Hg2P3Cl (001) (space group No. 15), 11.2-Å-thick slab by DFT-PBEsol → calculated Eg 0.34 eV
AuGa intermetallic, (001) surface slab, thickness ≈ 10 Å by revPBE → calculated Eg 0.00 eV
Sn2PbSeTe2 (11-20) (space group No. 156), 4.4-Å-thick slab by HSE06@PBE → calculated Eg 1.41 eV
zincblende AlP (110) (space group No. 216), 3.9-Å-thick slab by DFT (LDA) → calculated Eg 2.19 eV; vs lab value: bulk AlP (F-43m): band gap 2.45 eV (300 K, indirect absorption edge)
BiAsSb2S6 (space group No. 8) by GW (G0W0@PBEsol) → calculated Eg 1.26 eV
Ga2AlP2Sb (11-20) (space group No. 156), 6.1-Å-thick slab by DFT-PBE → calculated Eg 0.30 eV
SnSiO4 (space group I-4), (100) surface, 7.9 Å film by DFT (r2SCAN) → calculated Eg 3.80 eV
KI, (001) film, about 10 Å thick, with Rb for the outermost K by r²SCAN+D4 → calculated Eg 4.72 eV
Ti2ZrCN2 (space group No. 156) by DFT-PBEsol → calculated Eg 0.00 eV
Ca2TiSiO6 (space group No. 123) by mBJ → calculated Eg 2.71 eV
HfWO5 (hafnium tungsten oxide) (space group No. 6) by hybrid DFT (HSE06) → calculated Eg 1.98 eV
WSi2 (tungsten silicide), (001) surface slab, thickness ≈ 12 Å by DFT-PBE → calculated Eg 0.00 eV